First-principles data

[DFT (PBEsol)] CsLiTe in P-6m2: formation energy from the elements = -1.02 eV atom⁻¹
[HSE06 hybrid DFT] MgZrAuPd in F-43m: formation energy from the elements = -0.70 eV atom⁻¹
[TM] YLaSi2 in Amm2: formation energy from the elements = -0.88 eV atom⁻¹
[r2SCAN+D3(BJ)] Ca2Mg2AsSe2Cl in Imm2: formation energy from the elements = -1.73 eV atom⁻¹
[r2SCAN meta-GGA] Cu2InGaO4 in P2/m: formation energy from the elements = -1.39 eV atom⁻¹
[DFT (PBEsol)] Co4Ni2AlIn5 in I4/mmm: formation energy from the elements = -0.05 eV atom⁻¹
[PET-OMat-S (machine-learned potential)] Ga5P3Sb2 in R3m: formation energy from the elements = -0.23 eV atom⁻¹
[DFT (PBEsol)] In5PAs4 in Imm2: formation energy from the elements = -0.19 eV atom⁻¹
[optB86b-vdW] Hg2Ga2Se3Te in R3m (remark: doubtful: it includes the strain energy of another functional's geometry): formation energy from the elements = -0.13 eV atom⁻¹
[DFT-LDA] TiSi4C5 in P3m1: formation energy from the elements = -0.18 eV atom⁻¹
[DFT-LDA] KSeBiS in Cm: formation energy from the elements = -0.73 eV atom⁻¹
[AM05] β-MoSi2 in P6222: formation energy from the elements = -0.63 eV atom⁻¹ [experimental value: MoSi2 (I4/mmm): formation enthalpy = -137 kJ/mol (give or take 0.016, at 298 K, by combustion calorimetry)]
[PET-MAD-S 1.6 (machine-learned potential)] GaAl3As2Sb2 in P-4m2: formation energy from the elements = -0.40 eV atom⁻¹
[AM05] LuSbO4 in P2/c (remark: doubtful: it includes the strain energy of another functional's geometry): formation energy from the elements = -2.38 eV atom⁻¹
[r2SCAN meta-GGA] Na3LuI6 in R3: formation energy from the elements = -1.64 eV atom⁻¹
[rMS-RPBEl] Cs2AuAlH6 in Cm (remark: doubtful: it includes the strain energy of another functional's geometry): formation energy from the elements = -0.17 eV atom⁻¹
[MS2] PbCd2SeTe2 in Cm (remark: doubtful: it includes the strain energy of another functional's geometry): formation energy from the elements = -0.33 eV atom⁻¹
[HSE06 hybrid DFT] RbHgInF6 in P312: formation energy from the elements = -2.35 eV atom⁻¹
[r2SCAN meta-GGA] GaB2N2P in I-4m2: formation energy from the elements = -0.40 eV atom⁻¹
[LAK] Cs5AuO2Se in P4/mmm: formation energy from the elements = -1.24 eV atom⁻¹
[r2SCAN+D3(BJ)] Ba3Ga2WO9 in P-3m1: formation energy from the elements = -2.72 eV atom⁻¹
[r2SCAN meta-GGA] NiAgCu2 in P2/m: formation energy from the elements = 0.18 eV atom⁻¹
[DFT (PBEsol)] Mg2ZnSSe2 in Cmc2_1: formation energy from the elements = -1.09 eV atom⁻¹
[r2SCAN meta-GGA] Rb2SrCd2S4 in C2/m: formation energy from the elements = -1.40 eV atom⁻¹
[r2SCAN+rVV10] NiCu2Sn2 in P-6m2: formation energy from the elements = -0.09 eV atom⁻¹
[MACE-MPA-0 (machine-learned potential)] Cu8SnSi in P4/m: formation energy from the elements = -0.02 eV atom⁻¹
[OFR2] Zr6BSi2 in P-62m: formation energy from the elements = -0.65 eV atom⁻¹
[MACE-MPA-0 (machine-learned potential)] Cs6B2SO5 in Pm: formation energy from the elements = -1.84 eV atom⁻¹
[PET-OMat-S (machine-learned potential)] TiPd5P in P4/mmm: formation energy from the elements = -0.62 eV atom⁻¹
[PET-OMat-S (machine-learned potential)] Ag4IrCu in I422: formation energy from the elements = 0.33 eV atom⁻¹
[HSE06 hybrid DFT] BaSF in C2/m: formation energy from the elements = -2.82 eV atom⁻¹
[PET-MAD-S 1.6 (machine-learned potential)] Sc2GeTe in R-3m: formation energy from the elements = -1.20 eV atom⁻¹